Computed values

r2SCAN+rVV10 gives quartz-type GaAsO4 an orientation-averaged shear modulus G of 22.5 GPa, a Young's modulus (isotropic average) of 56.9 GPa, an isotropic Poisson's ratio of 0.265, an elastic stiffness constant C11 of 57.0 GPa, an elastic stiffness constant C12 of 25.3 GPa and an elastic stiffness constant C13 of 26.0 GPa. As measured, it has a C11 of 59.32 GPa (single crystal, Brillouin spectroscopy) and a C12 of 21.1 GPa (single crystal, Brillouin spectroscopy).

revPBE predicts that galena (PbS) has an orientation-averaged shear modulus G of 28.8 GPa, a Young's modulus (isotropic average) of 72.1 GPa, an isotropic Poisson's ratio of 0.254, an elastic stiffness constant C11 of 113 GPa, an elastic stiffness constant C12 of 16.6 GPa and an elastic stiffness constant C13 of 16.6 GPa. Experimentally, it has a shear modulus of 31.9 GPa (galena, single crystal, 298 K), a Young's modulus of 70.4 GPa (ultrasonic pulse echo), a Poisson's ratio of 0.28 (300 K, ultrasonic pulse-echo), a C11 of 124 GPa (300 K) and a C12 of 29.8 GPa (galena, single crystal, 298 K).

B3LYP gives eitelite Na2MgC2O6 an orientation-averaged shear modulus G of 36.8 GPa, a Young's modulus (isotropic average) of 93.3 GPa, an isotropic Poisson's ratio of 0.267, an elastic stiffness constant C11 of 174 GPa, an elastic stiffness constant C12 of 45.6 GPa and an elastic stiffness constant C13 of 24.0 GPa.

BEEF-vdW predicts that pyrite FeS2 (space group Pa-3) has an orientation-averaged shear modulus G of 128 GPa, a Young's modulus (isotropic average) of 295 GPa, an isotropic Poisson's ratio of 0.151, an elastic stiffness constant C11 of 367 GPa, an elastic stiffness constant C12 of 27.8 GPa and an elastic stiffness constant C13 of 27.8 GPa. Experiment gives FeS2 (Pa-3) a shear modulus of 125.7 GPa (295 K, Voigt-Reuss-Hill average of measured elastic constants), a Young's modulus of 299.9 GPa (pyrite), a Poisson's ratio of 0.15 (pyrite, isotropic polycrystalline average), a C11 of 367 GPa (pyrite, single crystal, 298 K) and a C12 of 31 GPa (pyrite, single crystal, 298 K).

rev-vdW-DF2 gives LiN3 (space group C2/m) an orientation-averaged shear modulus G of 14.8 GPa, a Young's modulus (isotropic average) of 39.4 GPa, an isotropic Poisson's ratio of 0.326, an elastic stiffness constant C11 of 69.9 GPa, an elastic stiffness constant C12 of 19.9 GPa and an elastic stiffness constant C13 of 14.4 GPa.

revTPSS predicts that Ga5Y3O12 (space group Ia-3d) has an orientation-averaged shear modulus G of 81.7 GPa, a Young's modulus (isotropic average) of 210 GPa, an isotropic Poisson's ratio of 0.288, an elastic stiffness constant C11 of 267 GPa, an elastic stiffness constant C12 of 114 GPa and an elastic stiffness constant C13 of 114 GPa. When it is measured, the shear modulus is 92 GPa (garnet, single crystal, average from measured elastic constants, Brillouin scattering), the Young's modulus is 235 GPa (garnet, single crystal, average from measured elastic constants, Brillouin scattering), the Poisson's ratio is 0.28 (garnet, single crystal, average from measured elastic constants, Brillouin scattering), the C11 is 287 GPa (single crystal) and the C12 is 117 GPa (garnet).

DFT-PBE gives In2MgS4 (space group Imma) an orientation-averaged shear modulus G of 25.9 GPa, a Young's modulus (isotropic average) of 68.7 GPa and an isotropic Poisson's ratio of 0.325.

HSE06+D3 predicts that C15 V2Hf (space group Fd-3m) has an orientation-averaged shear modulus G of 68.3 GPa, a Young's modulus (isotropic average) of 176 GPa, an isotropic Poisson's ratio of 0.287, an elastic stiffness constant C11 of 226 GPa, an elastic stiffness constant C12 of 76.1 GPa and an elastic stiffness constant C13 of 98.4 GPa. Experiment gives V2Hf (Fd-3m) a Poisson's ratio of 0.37 (300 K, ultrasonic), a C11 of 128 GPa (Laves C15, 200 K) and a C12 of 102 GPa (Laves C15, 200 K).

r2SCAN0 gives WB4 (space group P6_3/mmc) an orientation-averaged shear modulus G of 241 GPa, a Young's modulus (isotropic average) of 578 GPa, an isotropic Poisson's ratio of 0.201, an elastic stiffness constant C11 of 604 GPa, an elastic stiffness constant C12 of 140 GPa and an elastic stiffness constant C13 of 101 GPa.

DFT-PBEsol gives D03 Fe3Ga (space group Fm-3m) an orientation-averaged shear modulus G of 75.1 GPa, a Young's modulus (isotropic average) of 201 GPa, an isotropic Poisson's ratio of 0.337, an elastic stiffness constant C11 of 238 GPa, an elastic stiffness constant C12 of 190 GPa and an elastic stiffness constant C13 of 190 GPa.

DFT-PBE predicts that Pb (space group Fm-3m) has an orientation-averaged shear modulus G of 11.1 GPa, a Young's modulus (isotropic average) of 30.4 GPa, an isotropic Poisson's ratio of 0.373, an elastic stiffness constant C11 of 47.7 GPa, an elastic stiffness constant C12 of 35.9 GPa and an elastic stiffness constant C13 of 35.9 GPa. Experimentally, it has a shear modulus of 5.59 GPa (293 K, typical value), a Young's modulus of 16 GPa (thin rod), a Poisson's ratio of 0.42 (polycrystal, 300 K), a C11 of 48.5 GPa (single crystal) and a C12 of 42.3 GPa (single crystal).

BLYP gives orthorhombic CaZrO3 (space group Pnma) an orientation-averaged shear modulus G of 85.0 GPa, a Young's modulus (isotropic average) of 213 GPa, an isotropic Poisson's ratio of 0.254, an elastic stiffness constant C11 of 275 GPa, an elastic stiffness constant C12 of 80.1 GPa and an elastic stiffness constant C13 of 99.6 GPa. Experimentally, it has a Young's modulus of 180 GPa (ceramic).

RPBE predicts that hexagonal WC (space group P-6m2) has an orientation-averaged shear modulus G of 274 GPa, a Young's modulus (isotropic average) of 661 GPa, an isotropic Poisson's ratio of 0.205, an elastic stiffness constant C11 of 681 GPa, an elastic stiffness constant C12 of 222 GPa and an elastic stiffness constant C13 of 164 GPa. Measurements on WC (P-6m2) find a shear modulus of 262 GPa (298 K), a Young's modulus of 696 GPa (simple hexagonal), a Poisson's ratio of 0.21 (ceramic, typical value), a C11 of 720 GPa (single crystal, ultrasonic pulse-echo), a C12 of 254 GPa (single crystal) and a C13 of 267 GPa (single crystal).

DFT-HSE06 predicts that MnCuO2 (space group C2/m) has an orientation-averaged shear modulus G of 45.9 GPa, a Young's modulus (isotropic average) of 122 GPa, an isotropic Poisson's ratio of 0.331, an elastic stiffness constant C11 of 118 GPa, an elastic stiffness constant C12 of 53.3 GPa and an elastic stiffness constant C13 of 71.8 GPa.

DFT-r2SCAN predicts that AlB2-type VB2 (space group P6/mmm) has an orientation-averaged shear modulus G of 256 GPa, a Young's modulus (isotropic average) of 597 GPa, an isotropic Poisson's ratio of 0.164, an elastic stiffness constant C11 of 719 GPa, an elastic stiffness constant C12 of 123 GPa and an elastic stiffness constant C13 of 125 GPa. In experiments on it, the Young's modulus is 510 GPa.

DFT-PBEsol predicts that chalcopyrite InCuSe2 (space group I-42d) has an orientation-averaged shear modulus G of 22.7 GPa, a Young's modulus (isotropic average) of 60.9 GPa, an isotropic Poisson's ratio of 0.339, an elastic stiffness constant C11 of 80.8 GPa, an elastic stiffness constant C12 of 54.1 GPa and an elastic stiffness constant C13 of 54.2 GPa. In experiments on InCuSe2 (I-42d), the shear modulus is 21.81 GPa (polycrystal, 295 K, from pulse-echo speeds of sound), the Young's modulus is 68.8 GPa (chalcopyrite, ultrasound) and the Poisson's ratio is 0.35 (polycrystal, 295 K, from pulse-echo speeds of sound).

HSEsol gives zircon-type VBiO4 an orientation-averaged shear modulus G of 40.3 GPa, a Young's modulus (isotropic average) of 110 GPa, an isotropic Poisson's ratio of 0.362, an elastic stiffness constant C11 of 214 GPa, an elastic stiffness constant C12 of 51.1 GPa and an elastic stiffness constant C13 of 97.4 GPa.

vdW-DF-cx predicts that spinel Fe2MnO4 has an orientation-averaged shear modulus G of 47.8 GPa, a Young's modulus (isotropic average) of 131 GPa, an isotropic Poisson's ratio of 0.365, an elastic stiffness constant C11 of 203 GPa, an elastic stiffness constant C12 of 140 GPa and an elastic stiffness constant C13 of 140 GPa.

PBE0 predicts that rocksalt RbF (space group Fm-3m) has an orientation-averaged shear modulus G of 13.9 GPa, a Young's modulus (isotropic average) of 35.6 GPa, an isotropic Poisson's ratio of 0.281, an elastic stiffness constant C11 of 54.0 GPa, an elastic stiffness constant C12 of 13.7 GPa and an elastic stiffness constant C13 of 13.7 GPa. Experimentally, it has a shear modulus of 12.84 GPa (rock salt, 295 K, Hill average of single-crystal constants, ultrasonic pulse), a Young's modulus of 33.35 GPa (NaCl structure, polycrystal, 298 K, Voigt-Reuss-Hill average of single-crystal constants, from single-crystal elastic constants), a Poisson's ratio of 0.303 (rock salt, single crystal, 300 K, Hill average from single-crystal constants, ultrasonic pulse), a C11 of 55.2 GPa (NaCl type, single crystal, 298 K) and a C12 of 12.5 GPa (rock salt, single crystal).

BLYP gives CaF2 (space group Fm-3m) an orientation-averaged shear modulus G of 37.1 GPa, a Young's modulus (isotropic average) of 95.7 GPa, an isotropic Poisson's ratio of 0.290, an elastic stiffness constant C11 of 151 GPa, an elastic stiffness constant C12 of 38.1 GPa and an elastic stiffness constant C13 of 38.1 GPa. In experiments on it, the shear modulus is 42 GPa (cubic, 293 K, polycrystal average from single-crystal data), the Young's modulus is 99 GPa (polycrystal), the Poisson's ratio is 0.29 (fluorite), the C11 is 164.4 GPa (cubic, single crystal, 298 K) and the C12 is 43.98 GPa (single crystal, 298 K).

DFT-r2SCAN gives zincblende CuCl an orientation-averaged shear modulus G of 8.79 GPa, a Young's modulus (isotropic average) of 25.1 GPa, an isotropic Poisson's ratio of 0.427, an elastic stiffness constant C11 of 65.0 GPa, an elastic stiffness constant C12 of 53.9 GPa and an elastic stiffness constant C13 of 53.9 GPa. Experiment gives it a shear modulus of 8.78 GPa (zincblende, Hill average from single-crystal stiffnesses, ultrasonic pulse), a Young's modulus of 24.8 GPa, a Poisson's ratio of 0.396 (zincblende, Hill average from single-crystal stiffnesses, ultrasonic pulse), a C11 of 45.4 GPa (single crystal, 300 K) and a C12 of 36.3 GPa (sphalerite).

revTPSS predicts that double hexagonal close-packed La has an orientation-averaged shear modulus G of 17.0 GPa, a Young's modulus (isotropic average) of 41.8 GPa, an isotropic Poisson's ratio of 0.228, an elastic stiffness constant C11 of 50.6 GPa, an elastic stiffness constant C12 of 18.3 GPa and an elastic stiffness constant C13 of 8.9 GPa. Experiment gives La (P63/mmc) a shear modulus of 14.9 GPa (dhcp), a Young's modulus of 37.9 GPa and a Poisson's ratio of 0.288 (derived from other measured elastic data).

vdW-DF2 predicts that beta-FeB (space group Pnma) has an orientation-averaged shear modulus G of 121 GPa, a Young's modulus (isotropic average) of 313 GPa, an isotropic Poisson's ratio of 0.289, an elastic stiffness constant C11 of 333 GPa, an elastic stiffness constant C12 of 191 GPa and an elastic stiffness constant C13 of 169 GPa. Experimentally, it has a Young's modulus of 350 GPa and a Poisson's ratio of 0.15.

B3LYP predicts that hcp Tc (space group P63/mmc) has an orientation-averaged shear modulus G of 119 GPa, a Young's modulus (isotropic average) of 317 GPa, an isotropic Poisson's ratio of 0.327, an elastic stiffness constant C11 of 493 GPa, an elastic stiffness constant C12 of 230 GPa and an elastic stiffness constant C13 of 180 GPa. As measured, Tc (P63/mmc) has a shear modulus of 123 GPa (hcp, polycrystal, 298 K), a Young's modulus of 322 GPa (hcp, polycrystal, 298 K) and a Poisson's ratio of 0.309 (hcp, polycrystal, 298 K).